DFT-PBEsol run on orthorhombic Cu2U (Cmcm, no. 63) finished: density of electronic states g(E) within roughly 0.2 eV on either side of the Fermi level = 1.694 states/eV per atom, spin polarization around the Fermi energy = 45.20 %
DFT-r2SCAN run on monoclinic C6HfMo2Ta4Zr (Pm, no. 6), (010) plane strained biaxially by -1.5% finished: cell volume per atom = 12 Å³/atom
DFT-PBEsol run on trigonal AgCu4Ir (P3m1, no. 156), +3% axial strain along [11-20] at fixed cross-section finished: ΔE vs. the undeformed cell = 9.202 meV per atom, uniaxial normal stress (compression negative) = 7.334 GPa
DFT-r2SCAN run on rhombohedral FSeSm (R-3m, no. 166) finished: largest local spin magnetic moment μ_spin = 4.993 Bohr magnetons
r2SCAN+D3(BJ) run on tetragonal BCu3S4 (I-42m, no. 121) finished: density of electronic states g(E) within roughly 0.2 eV on either side of the Fermi level = 0.594 states/eV per atom
MS-B86bl run on tetragonal Ag2LiSe4Ta (P-42m, no. 111) finished: E_f = -0.6 eV atom⁻¹
DFT (LDA) run on rhombohedral B4CCl6O (R3m, no. 160) finished: cell volume per atom = 19 Å³/atom [measured: volume = 22.69 Å³/atom (292 K, diffraction)]
vdW-DF-cx run on Sc8AsP3Se4 (R-3m) finished: theoretical band gap = 0.0 eV
DFT-r2SCAN run on tetragonal Cu2DyGa2 (I4/mmm, no. 139), using the DyCu2Si2 cell parameters finished: total magnetic moment per atom = 1.0 μB per atom
DFT-HSE06 run on tetragonal AgNiTi4 (P4/mmm, no. 123), (110) biaxial strain, ε∥ = +2%, ε⊥ = 0 finished: density of electronic states g(E) within roughly 0.2 eV on either side of the Fermi level = 0.538 states/eV per atom, ΔE vs. the undeformed cell = 11.04 meV per atom, average in-plane stress (tensile positive) = 5.242 GPa
DFT-r2SCAN run on rhombohedral Co3NbRuTa (R3m, no. 160), (11-20) plane strained biaxially by +1.6% (remark: doubtful) finished: total magnetic moment per atom = 0.8 μB per atom
SevenNet-0 (machine-learned potential) run on tetragonal Fe5Ga2Si (I4/mmm, no. 139), (001) plane strained biaxially by -1.5% finished: cell volume per atom = 12 Å³/atom
r2SCAN+D3(BJ) run on trigonal In4SSe2Te (P3m1, no. 156) finished: effective mass of electrons = 0.12 m_0
DFT-HSE06 run on Y2Sc2BiTe3 (Cmmm) finished: theoretical band gap = 0.0 eV
optB88-vdW run on graphite (C) (P63/mmc, no. 194) finished: cell volume per atom = 9 Å³/atom [measured: volume = 8.82 Å³/atom (diffraction)]
r2SCAN+rVV10 run on trigonal CuLi14MnO9 (P3, no. 143), (0001) plane strained biaxially by +2% (remark: doubtful: the cells may be in different spin or electronic states, so their differences needn't come from the stated change) finished: density of electronic states g(E) within roughly 0.4 eV on either side of the Fermi level = 0.203 states/eV per atom, spin polarization around the Fermi energy = 17.17 %, largest local spin magnetic moment μ_spin = 3.750 Bohr magnetons